DFT results

Ba<sub>3</sub>HfTiSnO<sub>9</sub> in P3m1
functional: GGA-PBEsol
calculated E<sub>g</sub>^dir: 3.143 eV

PtZn<sub>2</sub>Ga in P4/mmm
functional: vdW-DF3-opt1
volume: 15 Å3/atom

TiPtGe in P-6m2
functional: r²SCAN
E<sub>f</sub>: -0.8 eV per atom

RbInO<sub>2</sub> in R-3m, +3% axial strain in the [0001] direction
functional: BEEF-vdW
volume: 17 Å3/atom

TiCoGe in P6<sub>3</sub>/mmc, using the MnCoGe cell parameters
functional: GGA-PBEsol
net magnetic moment μ: 0.0 μB/atom

In2Al2AsSb3 in P-4m2
functional: rev-vdW-DF2
remark: without LO-TO splitting
ω<sub>max</sub>(Γ): 319 cm-1

Sc2Zr2Cu in I4/mmm
functional: rev-vdW-DF2
DOS within ~0.2 eV of E<sub>F</sub>: 1.319 states/eV per atom

AgAl7 in Fm-3m
functional: r²SCAN
volume: 16 Å3/atom

Ba<sub>2</sub>Au<sub>2</sub>In in Immm
functional: GGA-PBEsol
remark: without LO-TO splitting
ω<sub>max</sub>(Γ): 106 cm-1

Cd<sub>2</sub>HgSeTe<sub>2</sub> in Cm
functional: PET-OMat-S (machine-learned potential)
lowest optical phonon frequency at Γ (imaginary shown as negative): 27.04 cm-1

Ba<sub>2</sub>CaCl<sub>6</sub> in P-62m, using the Ba<sub>2</sub>SrCl<sub>6</sub> cell parameters
functional: GGA-PBEsol
lowest optical phonon frequency at Γ (imaginary shown as negative): 55.29 cm-1
average ε<sub>∞</sub>: 3.444
directionally averaged long-wavelength refractive index: 1.856
birefringence Δn (n<sub>e</sub> − n<sub>o</sub>): -0.030

Mo<sub>6</sub>IrCu in P4/mmm
functional: r²SCAN
DOS within ~0.2 eV of E<sub>F</sub>: 0.728 states/eV per atom

MgSc2GeO6 in R-3
functional: GW (G0W0@HSE06)
calculated E<sub>g</sub>^dir: 7.841 eV

C15 TaV<sub>2</sub>
functional: PET-OMat-S (machine-learned potential)
volume: 15 Å3/atom
experiment: volume = 15.29 Å³/atom (diffraction)

SnHfO3 in R3m
functional: LAK
volume: 15 Å3/atom

AgAlO<sub>2</sub> in P6<sub>3</sub>/mmc, ε<sub>biax</sub> = +1% in the (0001) plane
functional: PET-OMAD-S (machine-learned potential)
volume: 11 Å3/atom
experiment: unstrained AgAlO2 (P63/mmc): volume = 11.09 Å³/atom (diffraction)

HfZrSn<sub>2</sub>S<sub>8</sub> in C2/m
functional: HSE06+D3(BJ)
E<sub>f</sub>: -1.2 eV per atom

magnesium europium arsenide (Mg₂EuAs₂) in P3̄m1
functional: CHGNet 0.3.0 (machine-learned potential)
lowest optical phonon frequency at Γ (imaginary shown as negative): 71.30 cm-1

Al<sub>4</sub>AsSb<sub>3</sub> in Pmm2
functional: LDA
remark: without LO-TO splitting
ω<sub>max</sub>(Γ): 357 cm-1

Zr<sub>3</sub>ZnGa<sub>3</sub>Ge<sub>2</sub> in P-62m
functional: LDA
remark: doubtful: it includes the strain energy of another functional's geometry
E<sub>f</sub>: -0.5 eV per atom

HfZrCo<sub>2</sub>Zn in C2
functional: GGA-PBEsol
DOS within ~0.4 eV of E<sub>F</sub>: 0.869 states/eV per atom

CuAgS<sub>4</sub>O<sub>10</sub> in P-1, using the CuAgSe<sub>4</sub>O<sub>10</sub> cell parameters
functional: HISS
net magnetic moment μ: 0.0 μB/atom

Ni<sub>3</sub>Si in Pm-3m
functional: GGA-PBEsol
remark: doubtful
e-ph coupling constant: 0.108
electronic mean free path at T = 300 K: 10.91 nm

Fe<sub>3</sub>Ni in P6<sub>3</sub>/mmc
functional: SevenNet-l3i5 (machine-learned potential)
remark: not the ground state
lowest optical phonon frequency at Γ (imaginary shown as negative): 84.77 cm-1